Simulation summary

Q: What does HSE give for β-RuP4 [P-1]?
A: The theoretical bandgap energy is 1.94 eV.
Experimentally, RuP4 (P-1) has a band gap of 0.64 eV (h, triclinic, powder, 400 to 550 K, thermal gap, twice the resistivity activation energy, resistivity vs temperature).

Q: What does PET-OMat-S (machine-learned potential) give for Y3AuNiCuAl3 [P-6]?
A: The atomic volume is 19.6 Å³/atom.

Q: What does GGA-PBEsol give for SrCu2O2 [I41/amd] (+1% axial strain in the [001] direction)?
A: The atomic volume is 14.3 Å³/atom.

Task: estimate the GGA-PBEsol result for Au2SiS3 [Cc].
Answer: static dielectric constant κ 11.7

Q: What does GGA-PBEsol give for BaSrBi2O2S3 [Cm]?
A: The E_f is -1.59 eV per atom.

Task: estimate the r²SCAN+D3(BJ) result for chalcopyrite MgGeP2.
Answer: atomic volume 21.7 Å³/atom

Task: estimate the GGA-PBEsol result for MgPb2S3 [Immm].
Answer: Debye characteristic temperature from elastic data 255.1 K

Q: What does GGA-PBEsol give for TiSn3S5Se3 [R3m]?
A: The atomic volume is 23.4 Å³/atom.

Task: estimate the MVS result for Ba2Rh2Ga [R-3m].
Answer: DOS within ~0.2 eV of E_F 0.496 states/eV per atom

Task: estimate the MACE-MPA-0 (machine-learned potential) result for RuCuO3 [Pmmm].
Answer: atomic volume 11.4 Å³/atom

Q: What does GGA-PBEsol give for Ni3In [I4/mmm]?
A: The E_f is -0.06 eV per atom.
Experiment gives Ni3In (P63/mmc) a formation enthalpy of -46.93 kJ/mol (298.15 K, experimental value quoted from Schmid).

Q: What does HSE give for La2Al2SeS3 [Cm]?
A: The E_f is -1.63 eV per atom.

Q: What does r²SCAN give for 1T-TaS2?
A: The DOS within ~0.2 eV of E_F is 0.508 states/eV per atom and the average electron speed at the Fermi level is 5.271 10⁵ m/s.

Task: estimate the GGA-PBEsol result for SrSn4Se5 [Immm] (-1% axial strain in the [010] direction).
Answer: lowest q = 0 optical phonon frequency ν_opt (minus sign if imaginary) 38.42 1/cm

Q: What does WC give for CaSr3Zn2 [P4mm] (lattice parameters set to BaSr3Zn2 values)?
A: The DOS within ~0.2 eV of E_F is 0.886 states/eV per atom.

Q: What does r²SCAN give for GeBiF5 [C2/c] (remark: without LO-TO splitting)?
A: The top zone-centre optical mode is 509 1/cm.

Task: estimate the HISS result for Y4ZnSi3 [P4/mmm].
Answer: theoretical bandgap energy 0.00 eV

Task: estimate the HSE12s result for Y3As2 [R-3m].
Answer: lowest q = 0 optical phonon frequency ν_opt (minus sign if imaginary) 76.91 1/cm

Q: What does HSE give for KAlGeO4 [I-4] (lattice parameters set to KAlSiO4 values) (remark: without LO-TO splitting)?
A: The top zone-centre optical mode is 958 1/cm.

Task: estimate the PET-OMAD-S (machine-learned potential) result for Y3AuAg2 [P-3m1].
Answer: K_0 75 GPa

Task: estimate the WC result for Ti2RuAl [Immm].
Answer: DOS within ~0.2 eV of E_F 0.977 states/eV per atom and average electron speed at the Fermi level 2.711 10⁵ m/s

Task: estimate the GLLB-SC result for tetragonal PbTiO3 [P4mm] ((110)-plane biaxial strain: +4.5%, cell clamped out of plane).
Answer: theoretical direct band gap 4.107 eV

Q: What does GGA-PBEsol give for La4Se3O4 [Amm2] (-1.6% isotropic strain within the (010) plane) (remark: doubtful)?
A: The directionally averaged long-wavelength refractive index is 3.411.

Task: estimate the GGA-PBEsol result for TiNbCoAl5 [P4/mmm].
Answer: phonon-limited in-plane resistivity ρ_ab at room temperature 47.31 μΩ cm, phonon-limited resistivity along the c axis at room temperature 44.14 μΩ cm, e-ph coupling constant 0.430 and mean free path of electrons at room temperature 4.825 nm

Task: estimate the GGA-PBEsol result for Hf2Si [I4/mcm] (+1.2% isotropic strain within the (001) plane) (remark: without LO-TO splitting).
Answer: top zone-centre optical mode 357 1/cm

Task: estimate the HSEsol result for Co4PdPt3 [I4/mmm] (remark: doubtful: it relaxed to a cell whose proportions differ from the given one's by over 8%).
Answer: net spin moment 1.29 μB per atom

Q: What does sX-LDA give for ScAlGe [P-62m]?
A: The DOS within ~0.2 eV of E_F is 0.382 states/eV per atom.

Task: estimate the GGA-PBEsol result for Sc2RuIn [P4/mmm] (at 6 GPa).
Answer: atomic volume 17.9 Å³/atom
Experimentally, Sc2RuIn (P4/mmm) at ambient pressure has a volume of 19.23 Å³/atom (293 K, diffraction).

Task: estimate the PET-OMAD-S (machine-learned potential) result for CdSnO3 [R3c].
Answer: second-order elastic constant C44 72.10 GPa, isotropic Poisson ratio (VRH) 0.301, polycrystalline longitudinal sound velocity 5.884 km s⁻¹, speed of sound (shear waves, polycrystal) 3.141 km s⁻¹ and Debye characteristic temperature from elastic data 451.0 K
In the lab, CdSnO3 (perovskite structure, Pnma) shows a longitudinal speed of sound of 6.33 km/s (polycrystal) and a transverse speed of sound of 3.38 km/s (polycrystal).

Q: What does SevenNet-l3i5 (machine-learned potential) give for La4BiSbO4 [Cmmm]?
A: The arithmetic mean of the Voigt and Reuss shear moduli is 22.08 GPa, the E_Hill is 59.05 GPa, the frequency of the highest optical mode at Γ in the computed cell is 511.0 1/cm, the energy of mixing ΔE_mix (reference states: La2BiO2 and La2SbO2, both in space group I4/mmm) is -0.653 meV atom⁻¹, the isotropic Poisson ratio (VRH) is 0.337 and the polycrystalline longitudinal sound velocity is 3.659 km s⁻¹.

Q: What does GGA-PBEsol give for Li4TeS3 [P1]?
A: The K_0 is 31 GPa.

Task: estimate the GGA-PBEsol result for Ca3Zn5O8 [P3m1].
Answer: directionally averaged hole effective mass (harmonic mean) 1.174 m_0, arithmetic mean of the Voigt and Reuss shear moduli 23.26 GPa, E_Hill 65.12 GPa, second-order elastic constant C11 150.2 GPa and second-order elastic constant C12 86.68 GPa